First-principles data

Fe5Ni4Si3 [Imm2], Imm2 ordering, 83% unlike pairs / HSE06 hybrid DFT (remark: doubtful: it includes the strain energy of another functional's geometry) / formation energy -0.08 eV per atom
L12 TaIr3 / DFT (PBEsol) / volume per atom 14.6 Å3/atom; vs experimental value: volume = 14.67 Å³/atom (diffraction)
C5H5NO3S [P2_1/c] / PBEsol+D3 / electron effective mass m* 2.41 m_e
Pt2CoAl3 [P4/mmm] / PET-OMat-S (machine-learned potential) / volume per atom 13.7 Å3/atom
Fe2Ir [C2/m] / DFT (PBEsol) / unit-cell edge length a 8.957 angstrom / lattice parameter b 2.791 angstrom / c-axis lattice parameter 6.226 angstrom / mass density 13.87 g/cm^3 / mean nearest-neighbour distance 2.458 angstrom / angle between the a and c axes of the conventional cell 110.7 °
LiSmS2 [Fd-3m] / DFT (PBEsol) / formation energy -1.69 eV per atom
LaSc3As4Se4 [Pm], +2.25% (010) biaxial strain, out-of-plane dimension fixed / M06 / calculated band gap 1.14 eV
Ta3WTi2C6 [P-3m1], -1% uniaxial strain parallel to [11-20] / r2SCAN meta-GGA / mean transverse strain ε_trans 0.233 %
Ta15Ru [Pm-3m], at 5 GPa / SCAN+rVV10 / average DOS within approximately ±0.4 eV of the Fermi level 1.117 states/eV per atom
Cu5Al7 [Amm2] / MACE-MPA-0 (machine-learned potential) / min. optical phonon freq. at Γ (imag. as negative) 68.91 1/cm
Cd3Hg2S4Se [I-4m2] / revTPSS (remark: doubtful: it includes the strain energy of another functional's geometry) / formation energy -0.38 eV per atom
TmZnSn [P6_3/mmc], in the unit cell of TmZnAl / r2SCAN meta-GGA (remark: doubtful: the run may have ended in a false, metastable or unconverged electronic or spin state) / magnetic moment per atom 0.50 μB per atom
Ag4CuCl5 [R3m] / MGGAC / electron effective mass m* 0.35 m_e
CaFeSn [P4/nmm] / DFT-LDA (remark: doubtful: it relaxed to a cell whose proportions differ from the given one's by over 8%) / formation energy -0.25 eV per atom
Ta2O5 [C2/m] / M11-L / calculated band gap 3.73 eV; vs experimental value: Ta2O5 (phase not stated): band gap = 4.0 eV
MgCu2SiSSe3 [Cm], Cm ordering, 50% unlike pairs / r2SCAN+D4 / configurational energy relative to the ordered Cm structure containing 67% unlike pairs 20.32 meV/atom
RhSn2 [Cmce], +2% (010) biaxial strain / r2SCAN meta-GGA / volume per atom 21.0 Å3/atom; vs experimental value: unstrained RhSn2 (I4/mcm): volume = 19.25 Å³/atom (diffraction)
CdB2O4 [I4/m] / DFT (PBEsol) / hole eff. mass (directional harmonic avg.) 1.523 m_e / arithmetic mean of the Voigt and Reuss shear moduli 42.97 GPa / E_VRH 100.7 GPa / elastic modulus C11 93.21 GPa / elastic modulus C12 -0.23 GPa
Ti3TaCd2C2 [P3m1] / DFT (PBEsol) / elastic modulus C33 227.1 GPa / elastic modulus C44 54.31 GPa / Poisson's ratio (Voigt–Reuss–Hill average) 0.269 / longitudinal sound velocity vl (polycrystalline) 5.410 km s⁻¹ / polycrystalline transverse sound velocity 3.041 km s⁻¹ / ΘD (elastic) 411.3 K
Pb4SbAsBr2 [I-4m2], +1.5% (001) biaxial strain / DFT (PBEsol) / E_strain 4.177 meV/atom / average in-plane normal stress (+ tensile, − compressive) 1.471 GPa
NaMg5 [P6/mmm] / BLYP / formation energy 0.04 eV per atom
VB4 [Immm] / PET-OMat-S (machine-learned potential) / bulk elastic modulus 250 GPa
S [C2/c], +1.5% (100) biaxial strain / HSE06+D3 / calculated band gap 3.23 eV; vs experimental value: unstrained S (Fddd): band gap = 2.6 eV (300 K)
HoGa2 [Fd-3m] / r2SCAN meta-GGA (remark: doubtful: the cells may be in different spin or electronic states, so their differences needn't come from the stated change) / formation energy -0.60 eV per atom